DFT results

Compound & Space group & Case & Theory & Result & lab value \\
\hline
S & C2/m, monoclinic & at 8 GPa & r2SCAN+D3(BJ) & lattice constant a 9.928 Å; lattice constant b 6.666 Å; lattice constant c 4.854 Å; density 2.890 g/cm³; mean distance to the nearest neighbour 1.860 Å; shortest distance from S to its first shell of neighbours 1.858 Å & S (rhombic α, Fddd) at ambient pressure: density 2.07 g/cm³ (293 K) \\
Zr3W2 & I4/mmm & - & r²SCAN & lattice constant a 3.385 Å; lattice constant c 17.27 Å; density 10.76 g/cm³; mean distance to the nearest neighbour 2.853 Å; shortest distance from W to its first shell of neighbours 2.827 Å; longest distance from W to its first shell of neighbours 2.954 Å & - \\
Ag3In & I4/mmm & +1.6% uniaxial strain along [001] & r²SCAN & lattice constant a 4.181 Å; lattice constant c 8.422 Å; density 9.887 g/cm³; mean distance to the nearest neighbour 2.957 Å; shortest distance from In to its first shell of neighbours 2.957 Å; longest distance from In to its first shell of neighbours 2.967 Å & - \\
Co4HfSc3 & Pmmm, orthorhombic & - & GGA-PBEsol & lattice constant a 3.095 Å; lattice constant b 4.360 Å; lattice constant c 8.724 Å; density 7.746 g/cm³; mean distance to the nearest neighbour 2.646 Å; shortest distance from Hf to its first shell of neighbours 2.625 Å & - \\
S2Se2Sn2Te2Ti & C2/m, monoclinic & -1% (100) biaxial strain & r2SCAN+D3(BJ) & lattice constant a 14.35 Å; lattice constant b 3.664 Å; lattice constant c 9.389 Å; density 5.342 g/cm³; mean distance to the nearest neighbour 2.612 Å; shortest distance from Se to its first shell of neighbours 2.584 Å & - \\
B3NbTa & Amm2, orthorhombic & +1% [010] uniaxial strain & r²SCAN & lattice constant a 3.114 Å; lattice constant b 3.335 Å; lattice constant c 19.40 Å; density 10.10 g/cm³; mean distance to the nearest neighbour 2.047 Å; shortest distance from Nb to its first shell of neighbours 2.371 Å & - \\
SbO2IF8 & P21/c & at 4 GPa & r2SCAN+D3(BJ) & lattice constant a 5.203 Å; lattice constant b 9.407 Å; lattice constant c 11.81 Å; density 5.045 g/cm³; mean distance to the nearest neighbour 1.834 Å; shortest distance from F to its first shell of neighbours 1.819 Å & SbO2IF8 (P21/c): a = 5.72, b = 9.96, c = 12.56 Å (single crystal, single-crystal X-ray diffraction, on the paper's own axes) \\
O3PbSn & P4/mbm, tetragonal & - & r²SCAN & lattice constant a 5.714 Å; lattice constant c 4.147 Å; density 9.172 g/cm³; mean distance to the nearest neighbour 2.177 Å & O3PbSn (phase not stated): density 8.1 g/cm³ \\
CuPdZr2 & P4/mmm, tetragonal & +1% [110] uniaxial strain & r²SCAN & lattice constant a 3.349 Å; lattice constant c 6.398 Å; density 8.157 g/cm³; mean distance to the nearest neighbour 2.835 Å; shortest distance from Pd to its first shell of neighbours 2.874 Å; longest distance from Pd to its first shell of neighbours 3.349 Å & - \\
TaNi3AlGa & P4mm & - & GGA-PBEsol & lattice constant a 2.841 Å; lattice constant c 9.260 Å; density 10.08 g/cm³; mean distance to the nearest neighbour 2.490 Å & - \\
GaIn3S3Te & Pm, monoclinic & +0.5% (001) biaxial strain & r²SCAN & lattice constant a 4.906 Å; lattice constant b 4.022 Å; lattice constant c 10.67 Å; density 5.032 g/cm³; mean distance to the nearest neighbour 2.515 Å; shortest distance from Ga to its first shell of neighbours 2.327 Å & - \\
Al3Co2W3 & P-62m, hexagonal & -2.4% (11-20) biaxial strain & r²SCAN & lattice constant a 6.899 Å; lattice constant c 2.654 Å; density 11.07 g/cm³; mean distance to the nearest neighbour 2.558 Å; shortest distance from Co to its first shell of neighbours 2.534 Å; longest distance from Co to its first shell of neighbours 2.844 Å & - \\